First-principles data

## Al (Fm-3m), at 20 GPa
PBE+D4 results
volume: 13.5 Å³/atom
experiment: Al (Fm-3m) at ambient pressure: volume = 16.41 Å³/atom (diffraction)

## epsilon-zirconium dihydride
r²SCAN results
volume: 9.2 Å³/atom
experiment: volume = 9.13 Å³/atom (diffraction)

## ZnK4P2 (R-3m)
PET-OMAD-S (machine-learned potential) results
volume: 33.2 Å³/atom
experiment: volume = 34.53 Å³/atom (diffraction)

## Nb2TiB6 (R-3m)
PET-OMAD-S (machine-learned potential) results
volume: 8.9 Å³/atom

## ZnKSb (P-6m2), +3% biaxial strain in the (0001) plane
PET-MAD-S 1.6 (machine-learned potential) results
volume: 32.9 Å³/atom
experiment: unstrained ZnKSb (P63/mmc): volume = 31.24 Å³/atom (diffraction)

## zinc-blende CdS (F-43m)
LDA results
volume: 24.0 Å³/atom
experiment: volume = 24.81 Å³/atom (diffraction)

## zinc-blende AlAs (F-43m), at 1 GPa
GFN1-xTB (tight binding) results
volume: 21.4 Å³/atom
experiment: AlAs (F-43m) at ambient pressure: volume = 22.67 Å³/atom (diffraction)

## ordered Cd0.5Zn0.5Se (R3m)
GGA-PBEsol results
volume: 25.3 Å³/atom

## MoWC2 (R-3m)
GGA-PBEsol results
volume: 10.2 Å³/atom

## copper (Cu) (Fm-3m)
GGA-PBE results
volume: 12.0 Å³/atom
experiment: volume = 11.81 Å³/atom (diffraction)

## zinc-blende indium phosphide (F-43m), +1.5% biaxial strain in the (111) plane
GGA-PBEsol results
volume: 25.9 Å³/atom
experiment: unstrained InP (F-43m): volume = 25.41 Å³/atom (diffraction)

## α-tin (Fd-3m)
PBE+D3(BJ) results
volume: 35.5 Å³/atom
experiment: volume = 34.19 Å³/atom (diffraction)

## AlB2-type hafnium diboride (P6/mmm)
PET-OMat-S (machine-learned potential) results
volume: 10.0 Å³/atom
experiment: volume = 9.90 Å³/atom (diffraction)

## ZnPb2Se2Te (I4/mmm)
r²SCAN results
volume: 27.6 Å³/atom

## Ga2Au (Fm-3m)
GGA-PBEsol results
volume: 18.8 Å³/atom
experiment: volume = 18.57 Å³/atom (diffraction)

## tantalum phosphide (TaP) (P-6m2)
vdW-DF-C09 results
volume: 15.6 Å³/atom

## SnSi3 (P-4m2), -0.8% uniaxial strain along [100]
PET-OMat-S (machine-learned potential) results
volume: 23.7 Å³/atom

## ringwoodite (magnesium orthosilicate), +0.8% biaxial strain in the (001) plane
rigid-ion Morse (force field) results
volume: 9.8 Å³/atom
experiment: unstrained Mg2SiO4 (Fd-3m): volume = 9.36 Å³/atom (diffraction)

## indium(I) bromide (InBr) (Cmcm)
GGA-PBEsol results
volume: 30.2 Å³/atom
experiment: volume = 32.67 Å³/atom (diffraction)

## Ti2ZrB6 (R-3m)
GGA-PBEsol results
volume: 9.0 Å³/atom

## Al2PSb (P-4m2), -0.75% uniaxial strain along [001]
GGA-PBEsol results
volume: 24.4 Å³/atom

## B2NAs (P-4m2), at 6 GPa
LDA results
volume: 9.0 Å³/atom

## ordered Zr0.5Ti0.5N (R3m)
PET-MAD-S 1.6 (machine-learned potential) results
volume: 13.5 Å³/atom

## cadmium diarsenide (CdAs2) (I4122), at 0.5 GPa
PET-MAD-S 1.6 (machine-learned potential) results
volume: 25.3 Å³/atom

## Mo3Nb (P4/mmm)
PET-OMat-S (machine-learned potential) results
volume: 16.3 Å³/atom

## Zn2CdO3 (I4/mmm)
GGA-PBEsol results
volume: 11.0 Å³/atom

## HfSiC2 (P-4m2), +1% biaxial strain in the (001) plane
r²SCAN results
volume: 13.2 Å³/atom

## zinc-blende gallium antimonide
LDA results
volume: 27.6 Å³/atom

## ordered Ga0.5Al0.5As (P3m1)
GGA-PBEsol results
volume: 23.0 Å³/atom

## rutile-type rhodium dioxide, -4.5% biaxial strain in the (110) plane
PET-MAD-S 1.6 (machine-learned potential) results
volume: 9.7 Å³/atom

## tetragonal calcium carbide
WC results
volume: 15.4 Å³/atom
experiment: CaC2 (P-1): volume = 16.32 Å³/atom (diffraction)

## antiperovskite La3InN (Pm-3m)
GGA-PBEsol results
volume: 26.0 Å³/atom
experiment: volume = 26.96 Å³/atom (diffraction)